First-principles data

HSE run on CaBeI₄ (P2₁/c) finished: calculated direct band gap = 4.62 eV, calculated energy gap including spin-orbit interaction = 4.31 eV
HSE run on Sc₂WO₆ (C2/c) finished: calculated direct band gap = 3.97 eV, calculated energy gap including spin-orbit interaction = 3.95 eV
HSE run on Y₅TaWO₁₂ (C2) finished: calculated direct band gap = 2.52 eV, density = 6.59 g/cc, energy relative to competing phases = 30 meV per atom
HSE run on MoBTe₃ (P3̄m1) finished: calculated direct band gap = 1.42 eV, calculated energy gap including spin-orbit interaction = 1.17 eV
HSE run on SrWO₄ (P4/nbm) finished: calculated direct band gap = 5.36 eV
HSE run on ordered Sn₀.₇₅Ge₀.₂₅Se (Pm) finished: calculated direct band gap = 1.43 eV, calculated energy gap including spin-orbit interaction = 0.92 eV
HSE run on Y₂SiBr₂ (P3̄m1) finished: calculated direct band gap = 0.86 eV, calculated energy gap including spin-orbit interaction = 0.36 eV
HSE run on NbTe₂I₂ (C2/m) finished: calculated direct band gap = 0.86 eV, calculated energy gap including spin-orbit interaction = 0.75 eV
r²SCAN run on BeGeB₂N₄ (I4̄) finished: calculated direct band gap = 3.89 eV
HSE run on La2TaO5(OH) (P21) finished: calculated direct band gap = 5.90 eV, calculated energy gap including spin-orbit interaction = 5.86 eV, density = 6.65 g/cc, energy relative to competing phases = 65 meV per atom
HSE run on orthorhombic LaInO3 (Pnma) finished: calculated direct band gap = 4.34 eV, density = 7.16 g/cc, energy relative to competing phases = -15 meV per atom
r2SCAN+U run on brunogeierite (Fe₂GeO₄) finished: calculated direct band gap = 1.65 eV, calculated energy gap including spin-orbit interaction = 1.65 eV; vs experiment: optical gap 2.3 eV (spinel, single crystal, approximate, optical absorption edge)
HSE run on Cd₂ZnO₃ (Imm2) finished: calculated direct band gap = 1.27 eV, calculated energy gap including spin-orbit interaction = 1.27 eV, density = 6.37 g/cc, energy relative to competing phases = 40 meV per atom
HSE run on MoO₃ (R3̄) finished: calculated direct band gap = 4.23 eV; vs experiment: MoO3 (orthorhombic alpha-MoO3, Pnma): smallest direct gap 3.2 eV (nanostructure, diffuse reflectance spectroscopy)
HSE run on Li₃Ag₂Al₃Se₆Br₂ (I4̄3m) finished: calculated direct band gap = 3.29 eV
HSE run on Al₂CS (C222) finished: calculated direct band gap = 2.35 eV
HSE06+D3 run on Ag2WS4 (I-42m) finished: calculated direct band gap = 2.53 eV, calculated energy gap including spin-orbit interaction = 1.93 eV, density = 5.47 g/cc, energy relative to competing phases = 195 meV per atom
HSE run on Bi₃Al₅O₁₂ (Ia3̄d) finished: calculated direct band gap = 4.62 eV, density = 6.89 g/cc, energy relative to competing phases = 70 meV per atom
HSE run on AlGeS (R3̄m) finished: calculated direct band gap = 1.01 eV, calculated energy gap including spin-orbit interaction = 0.86 eV, density = 3.06 g/cc, energy relative to competing phases = 64 meV per atom
HSE run on ZnRe₂N₄ (P6₃/mmc) finished: calculated direct band gap = 2.59 eV, calculated energy gap including spin-orbit interaction = 0.81 eV
HSE run on MgIn₂N₂ (R3̄m) finished: calculated direct band gap = 1.13 eV
HSE run on La2MgSiO6 (R-3) finished: calculated direct band gap = 5.63 eV
r2SCAN+U+rVV10 run on Ni₃Mo₄O₁₅ (P1̄) finished: calculated direct band gap = 2.59 eV, calculated energy gap including spin-orbit interaction = 2.54 eV
HSE run on AgCuMgSiS4 (Pc) finished: calculated direct band gap = 3.19 eV, calculated energy gap including spin-orbit interaction = 3.13 eV, density = 3.58 g/cc, energy relative to competing phases = -8 meV per atom